Simulation summary

| Crystal | Symmetry | System | Method | Remark | V/N [Å3/atom] | experimental value |
|---|---|---|---|---|---|---|
| trigonal In5Ga2AlN8 | P3m1 | - | HSE06 | - | 13.8 | - |
| cubic NiAu | Pm-3m | - | r2SCAN | - | 13.9 | - |
| trigonal Cu2AuTe6 | P-31m | - | HSE06 | - | 24.2 | - |
| BeZnHgSe3 | Cm | - | HSE06 | - | 22.6 | - |
| tetragonal Pd2AgCu3 | P4/mmm | - | PBEsol | - | 13.3 | - |
| trigonal Hf2CN4 | P-3m1 | - | SCAN+rVV10 | - | 12.0 | - |
| monoclinic C2H2N6O4 | P21/c | at 6 GPa | LDA | - | 8.4 | C2H2N6O4 (P21/c) at ambient pressure: volume 11.47 Å³/atom (293 K, diffraction) |
| Cd3Hg2S3Te2 | I-4m2 | - | Stillinger-Weber (force field) | - | 28.2 | - |
| CuAg5As2S8 | C2 | at 2 GPa | SevenNet-0 (machine-learned potential) | - | 21.6 | - |
| monoclinic Mg3Cd2HgTe6 | Cm | +1.5% uniaxial strain along [100] | PET-MAD-S 1.6 (machine-learned potential) | - | 34.7 | - |
| triclinic ZnIn2S2TeSe | P1 | - | SevenNet-l3i5 (machine-learned potential) | - | 28.5 | - |
| orthorhombic Ca2HgO3 | Immm | - | r2SCAN | - | 13.9 | - |
| Zr2Ir3CuSi4 | P-4m2 | +2% biaxial strain in the (001) plane | MACE-MPA-0 (machine-learned potential) | - | 16.0 | - |
| tetragonal InAg6Al | P4/mmm | - | WC | - | 17.1 | - |
| rhombohedral PbIrF6 | R-3 | - | PBEsol | - | 15.9 | - |
| La4Fe4AlGa | C2 | - | r2SCAN | doubtful | 22.1 | - |
| monoclinic Sr2AuAsO6 | C2/m | - | HSE06 | - | 13.2 | - |
| LuCuMgAs2 | P3m1 | - | PET-MAD-S 1.6 (machine-learned potential) | - | 19.8 | - |
| hexagonal CsRbLa2O4 | P-6m2 | - | SevenNet-l3i5 (machine-learned potential) | - | 20.8 | - |
| orthorhombic MnPt3Pd | Imm2 | - | MACE-MPA-0 (machine-learned potential) | not the ground state | 15.3 | - |
| trigonal Hg3ZnS2Se2 | P3m1 | +0.5% uniaxial strain along [1-100] | r2SCAN | - | 26.2 | - |
| orthorhombic HfCoGe | Pnma | - | SevenNet-l3i5 (machine-learned potential) | - | 15.3 | - |
| monoclinic Ca2WSeO8 | P2/c | +0.75% uniaxial strain along [100] | PBEsol | - | 12.6 | - |
| Hf4Zr4Mo3WIr4 | P-43m | +3% biaxial strain in the (001) plane | HSE06 | - | 18.4 | - |
| monoclinic AgAlGeO4 | C2 | - | MACE-MPA-0 (machine-learned potential) | - | 15.0 | - |
| orthorhombic GeSe | - | -1.5% uniaxial strain along [010] | rev-vdW-DF2 | - | 23.5 | unstrained GeSe (Pnma): volume 22.91 Å³/atom (diffraction) |
| rhombohedral CuCPS | R3m | - | mBEEF | - | 20.2 | - |
| orthorhombic TiW2Ga3 | Cmmm | - | r2SCAN | - | 15.3 | - |
| cubic Cs2TlAlCl6 | Fm-3m | - | r2SCAN | - | 31.1 | - |
| hexagonal SnSe | P-6m2 | - | MS1 | - | 27.1 | SnSe (Fm-3m): volume 27.27 Å³/atom (diffraction) |
| cubic MgCl2 | Fm-3m | - | PBEsol | - | 20.7 | MgCl2 (P-3m1): volume 22.68 Å³/atom (diffraction) |
| MgLi2SiS4 | I-42m | - | N12 | - | 19.4 | - |